Calculated properties

Crystal & Symmetry & Case & lab value & Method & Remark & Result \\
\hline
CaNiSi2O6 clinopyroxene & - & - & - & Meep, on r2SCAN+U with the gap of HSE06 & - & wire-grid extinction ratio at 365 nm 0.0 dB; wire-grid transmittance at 365 nm 96 % \\
TiGaGe(151) & Cmcm & - & - & r²SCAN & - & work function 4.09 eV \\
Sc3Cu2Ga(10-12) & P-3m1 & - & - & r²SCAN & - & surface energy 1.40 J/m² \\
CuHg2GaSe4 & I-42m & temperature: 300, mass of: Hg, mass: 65.4 & - & Boltzmann equation in r2SCAN+rVV10, with Hg's mass set to 65.4 & without scattering by electrons & mean lattice thermal conductivity at 300 K by the Boltzmann equation in r2SCAN, with one element's mass changed 1.24 W/(m K); lattice thermal conductivity in its best direction at 300 K by the Boltzmann equation in r2SCAN, with one element's mass changed 1.34 W/(m K); lattice thermal conductivity in its worst direction at 300 K by the Boltzmann equation in r2SCAN, with one element's mass changed 1.05 W/(m K); ratio of the best direction's lattice thermal conductivity to the worst's at 300 K by the Boltzmann equation in r2SCAN, with one element's mass changed 1.28; mean lattice thermal conductivity with one isotope of each element at 300 K by the Boltzmann equation in r2SCAN, with one element's mass changed 1.25 W/(m K); lattice thermal conductivity along a at 300 K by the Boltzmann equation in r2SCAN, with one element's mass changed 1.34 W/(m K) \\
AgCuZnSiTe4 & I-4 & - & - & HSE06 & - & formation energy -0.28 eV per atom \\
Ba2AlGe2 & P42/mmc & - & - & r²SCAN & - & formation energy -0.27 eV per atom \\
CdZn2S3(100) & Imm2 & - & - & r²SCAN & - & surface energy 0.49 J/m² \\
BeAl2SiN4 & I-42m & temperature: 300 & - & Boltzmann equation in the hybrid HSE06 & - & mean lattice thermal conductivity at 300 K by the Boltzmann equation in HSE06 114.08 W/(m K); lattice thermal conductivity in its worst direction at 300 K by the Boltzmann equation in HSE06 107.74 W/(m K); ratio of the best direction's lattice thermal conductivity to the worst's at 300 K by the Boltzmann equation in HSE06 1.18; mean width of the phonons, as a share of their frequency, at 300 K by the Boltzmann equation in HSE06 0.24 %; share of the lattice thermal conductivity that is tunnelling between modes at 300 K by the Boltzmann equation in HSE06 0.24 % \\
ordered GdI0.5Cl2.5 & Pm & - & - & HSE06+D3 & - & share of the heat-carrying phonons' scattering that is by four-phonon collisions at 300 K by the Boltzmann equation in HSE06 9.5 %; free path beyond which half of the heat is carried at 300 K by the Boltzmann equation in HSE06 15.8 nm \\
SrHfO3 & Pnma & - & - & r²SCAN & - & electron-phonon coupling λ with 0.05 electrons per atom in r2SCAN 0.385; logarithmic mean energy of the phonons that couple with 0.05 electrons per atom in r2SCAN 21.9 meV; superconducting temperature by anisotropic theory with 0.05 electrons per atom in r2SCAN 0.8 K; superconducting temperature with 0.05 electrons per atom in r2SCAN 0.7 K \\
As2Te3 & P21/c & - & As2Te3 (C2/m): volume 28.47 Å³/atom (diffraction) & r2SCAN+rVV10 & - & volume 30.8 Å³ per atom \\
ordered Hg0.4Cd0.4Zn0.2Se(100) & I-4m2 & - & - & r2SCAN+rVV10 & - & surface energy 0.41 J/m² \\
CaLaN4 & C2 & - & - & r²SCAN & - & density 4.67 g/cm³; energy above competing phases 28 meV/atom; cohesive energy 5.01 eV/atom; states at Fermi level 0.47 per eV per atom \\
Ba5SbI4(110) & I4/m & - & - & r²SCAN & - & work function 1.79 eV \\
LiBaSb & P63/mmc & - & - & r²SCAN & - & formation energy -1.15 eV per atom \\
MgBe2Te3 & Cc & - & - & perturbation theory (r2SCAN) & - & electronic permittivity, as AMSET was given it 6.3 \\
alpha-Ga4GeO8 & C2/m & - & - & r2SCANh & without LO-TO splitting & highest zone-center phonon 839 cm⁻¹ \\
LuAuO2 & R-3m & - & - & r²SCAN & - & shear modulus 32 GPa; Young's modulus 89 GPa \\
Ho4MgS7 & Cm & - & - & r2SCAN+rVV10 & - & shear modulus 43 GPa; Young's modulus 110 GPa \\
Ba2GeTe2S2 & P21/m & - & - & r2SCAN+rVV10 & - & shear modulus 16 GPa; Young's modulus 42 GPa \\
Cu3MgV4O14(01-1) & P1 & - & - & r2SCAN+U & - & surface energy 0.57 J/m² \\
Mg2ZnS3 & Cc & - & - & ensemble Monte Carlo (on r2SCAN's valleys corrected by HSE06) & - & mean velocity of electrons over their first 50 nm at 100 kV/cm 1.44 10⁷ cm/s; drift velocity of electrons at 100 kV/cm 1.58 10⁷ cm/s \\
Ba2CoSi2O7 & P-421m & - & - & r2SCAN+U, with HSE06's ε∞ & - & highest vibration at Γ, with the longitudinal shift 1050 cm⁻¹ \\
BaGa2Ge2O8 & P21/c & - & - & r²SCAN & - & free path beyond which half of the heat is carried at 300 K by the Boltzmann equation in r2SCAN 37.7 nm; share of the heat-carrying phonons' scattering that is by four-phonon collisions at 300 K by the Boltzmann equation in r2SCAN 16.3 % \\
Cu2TeBr & I-42d & - & - & anisotropic Eliashberg theory in r2SCAN & - & superconducting temperature by anisotropic Eliashberg theory in r2SCAN 3.7 K \\
Fe5Co4 & I4/mmm & - & - & r2SCAN, from the optical spectrum & - & plasma energy of the free electrons 6.71 eV \\
SrTb2O4 & Pnma & - & - & Boltzmann equation in the hybrid HSE06 & - & share of the lattice thermal conductivity that is tunnelling between modes in HSE06 at 300 K 13.08 %; ratio of the best direction's lattice thermal conductivity to the worst's at 300 K by the Boltzmann equation in HSE06 2.69; lattice thermal conductivity in its worst direction at 300 K by the Boltzmann equation in HSE06 2.18 W/(m K); mean width of the phonons, as a share of their frequency, in HSE06 at 300 K 3.3 %; mean lattice thermal conductivity at 300 K by the Boltzmann equation in HSE06 3.44 W/(m K) \\
RbPrO2 & R-3m & - & - & r²SCAN & - & density 5.55 g/cm³; energy above competing phases -105 meV/atom \\
laihunite (Fe3Si2O8) & - & - & - & Meep, on r2SCAN+U with the gap of HSE06 & - & wire-grid extinction ratio at 365 nm 2.6 dB; wire-grid transmittance at 365 nm 87 % \\
TiWB2 & Amm2 & - & - & r²SCAN & - & shear modulus 240 GPa; Young's modulus 565 GPa \\
FeAl5 & I4/mcm & - & - & r²SCAN & - & bulk modulus 96 GPa \\
CaCdSeS(0001) & P3m1 & - & - & r²SCAN & may be polar & surface energy 0.36 J/m² \\